Calculated properties

Within PBEsol, AlB2-type CrB<sub>2</sub> (shear strain of +2.25% between the [1-100] and [11-20] directions) is found to have a N(E) within ~0.2 eV of E<sub>F</sub> of 0.857 states/eV per atom, an average Fermi velocity of 2.688 10⁵ m/s, a spin polarization P close to the Fermi level of 56.08 %, a largest local magnetic moment (spin contribution) of 0.547 μ_B, an energy relative to the unstrained structure of 2.387 meV/atom and a τ of 4.628 GPa. Measurements on unstrained CrB2 (hexagonal C32 (AlB2-type), P6/mmm) find an ordered moment of 0.5 μB (single crystal, for Cr, neutron scattering). Within vdW-DF3-opt2, Pd<sub>2</sub>CuZn<sub>6</sub> in P-62m is found to have a N(E) within ~0.2 eV of E<sub>F</sub> of 0.261 states/eV per atom. Within MACE-MPA-0 (machine-learned potential), RuB<sub>2</sub> in Pmmn (+0.5% (100) biaxial strain) is found to have an energy relative to the unstrained structure of 0.894 meV/atom and a mean in-plane normal stress in the tension-positive convention of 3.174 GPa. Within PET-OMAD-S (machine-learned potential), CaCd<sub>2</sub>Al<sub>2</sub>Se<sub>6</sub> in P1 is found to have a volume per atom of 28.0 Å³ per atom.